First-principles data

Crystal, Symmetry, Case, Method, Remark, Result, experimental value
Si₅C₃Ge₂, No. 44, uniaxial [001] strain of +2%, PET-MAD-S 1.6 (machine-learned potential), -, strain-induced change in total energy 3.342 meV atom⁻¹; uniaxial stress (tension positive) 3.994 GPa, -
Nb₃WO₈, No. 10, (001)-plane biaxial strain: -2%, SCAN, -, N(E) within ~0.4 eV of EF 0.383 states/eV per atom, -
Bi₃SbSe₃Te₃, No. 8, (001)-plane biaxial strain: +1%, PBEsol, -, V/N 31 Å³/atom, -
ordered Cd₀.₅Zn₀.₅SnO₃, No. 146, (10-10)-plane biaxial strain: -1.5%, LDA, -, average in-plane stress (σxx + σyy)/2 (tensile > 0) -3.575 GPa, -
VSnSe₄, No. 164, (0001)-plane biaxial strain: -3.6%, LDA (VWN), -, total magnetic moment per atom 0.1 μ_B/atom, -
ordered ReW₀.₅Mo₀.₅Te₄, No. 6, 3 GPa, PBE+D3(BJ), -, V/N 23 Å³/atom, -
Ti₃MoAl₈, No. 38, uniaxial [100] strain of +1.5%, EAM (force field), -, strain-induced change in total energy 0.343 meV atom⁻¹; uniaxial stress (tension positive) 0.377 GPa, -
CaFCl, No. 216, -, LDA, -, density ρ 2.864 g/cc; mean NN distance 2.611 angstrom; lattice parameter a 6.029 angstrom; mean distance between the calcium site and the 8 closest atoms 2.611 angstrom, -
TiRh₂CuAl₈, No. 65, uniaxial [001] strain of +1.5%, PBE, -, lattice parameter a 5.440 angstrom; unit-cell edge length b 8.879 angstrom; c-axis length 8.948 angstrom; density ρ 4.096 g/cc; mean NN distance 2.601 angstrom; minimum first-shell distance around Rh 2.599 angstrom, -
In2GaAlSb4, R3m, -, PBEsol, -, elastic constant C44 21.29 GPa; Poisson's ratio (Voigt–Reuss–Hill average) 0.285; Vickers hardness (empirical model) 3.546 GPa; isotropic aggregate VP 3.835 km s⁻¹; aggregate shear-wave velocity VS 2.103 km s⁻¹; Debye characteristic temperature from elastic data 220.3 K, -
AlF3, Pm-3m, -, PBE, -, me* 0.54 mₑ, -
CuFeV₄O₁₂, No. 2, uniaxial [100] strain of +1%, CHGNet 0.3.0 (machine-learned potential), -, strain-induced change in total energy 0.112 meV atom⁻¹; uniaxial stress (tension positive) 0.256 GPa, -
ordered W₀.₈Mo₀.₂, No. 69, (100)-plane biaxial strain: -1.5%, PBE, -, N(E) within ~0.2 eV of EF 0.498 states/eV per atom; strain-induced change in total energy 11.94 meV atom⁻¹; average in-plane stress (σxx + σyy)/2 (tensile > 0) -7.988 GPa, -
PtPd₃SiGe₃, No. 6, -, MS2, -, N(E) within ~0.2 eV of EF 0.256 states/eV per atom, -
ordered MgS₀.₂₅Se₀.₂₅Te₀.₅, No. 44, -, PBE, -, heat of formation -1.0 eV/atom, -
MgIn₂S₄, No. 227, -, mBJ, -, me* 0.47 mₑ, -
InGa₃Al₂N₆, No. 8, uniaxial [100] strain of -1%, PBEsol, -, lattice parameter a 11.76 angstrom; unit-cell edge length b 3.213 angstrom; c-axis length 7.659 angstrom; density ρ 5.491 g/cc; mean NN distance 1.925 angstrom; minimum first-shell distance around In 2.079 angstrom, -
Pb2ZrTiO6, P4/mmm, -, PBEsol, -, density ρ 8.205 g/cc; mean NN distance 2.140 angstrom; lattice parameter a 4.048 angstrom; c-axis length 8.020 angstrom; mean distance between the zirconium site and the 6 closest atoms 2.050 angstrom, -
ordered Ta₀.₂Nb₀.₈C, No. 166, -, PET-OMAD-S (machine-learned potential), -, bulk elastic modulus 275 GPa, -
rock-salt InN, Fm-3m, on the lattice of ScN, LDA, -, computed bandgap energy 1.1 eV, unstrained InN (P63mc): band gap = 0.7 eV (photoluminescence)
ordered Ge₀.₂Si₀.₈, No. 12, uniaxial [010] strain of +1%, GFN1-xTB (tight binding), -, V/N 23 Å³/atom, -
Pb₃Sn₂S₂Se₃, No. 160, (001)-plane biaxial strain: -1.5%, PBE, -, V/N 28 Å³/atom, -
ordered In₀.₅Ga₀.₅N, No. 156, 6 GPa, PBEsol, -, relative volume variation -3.537 %, -
La₃Ag₃Si₂Ge, No. 174, (0001)-plane biaxial strain: +1%, PBE, doubtful, N(E) within ~0.2 eV of EF 0.157 states/eV per atom, -
ordered Sn₀.₁Si₀.₄Ge₀.₅, No. 44, (001)-plane biaxial strain: -1%, r²SCAN, -, first-shell Si bond distance (max.) 2.417 angstrom; strain along the (001) plane normal 0.722 %, -
YAl₃N₄, No. 47, -, PBEsol, -, heat of formation -1.3 eV/atom, -
Mn₂FeCo, No. 25, uniaxial [001] strain of +2%, PBE, doubtful, first-shell Mn bond distance (max.) 2.555 angstrom; mean transverse strain ε_trans -0.469 %, -
cubic CsSnBr3, Pm-3m, -1.2% biaxial strain in the (111) plane, GW (G₀W₀@PBE), -, computed bandgap energy 0.8 eV, -
hexagonal BaZrSe₃, -, -, PBE, -, V/N 29 Å³/atom, -
ThCr2Si2-type BaCo₂As₂, No. 139, non-spin-polarized, LAK, doubtful, N(E) within ~0.4 eV of EF 0.738 states/eV per atom, -
ordered Hf₀.₇₅Zr₀.₂₅S₁.₅Se₀.₅, No. 6, -, PBE+D3(BJ), without LO-TO splitting, top zone-centre optical mode 329 cm-1, -
ScB₅N₆, No. 38, -, LDA, -, orientationally averaged effective hole mass (harmonic average) 1.393 mₑ, -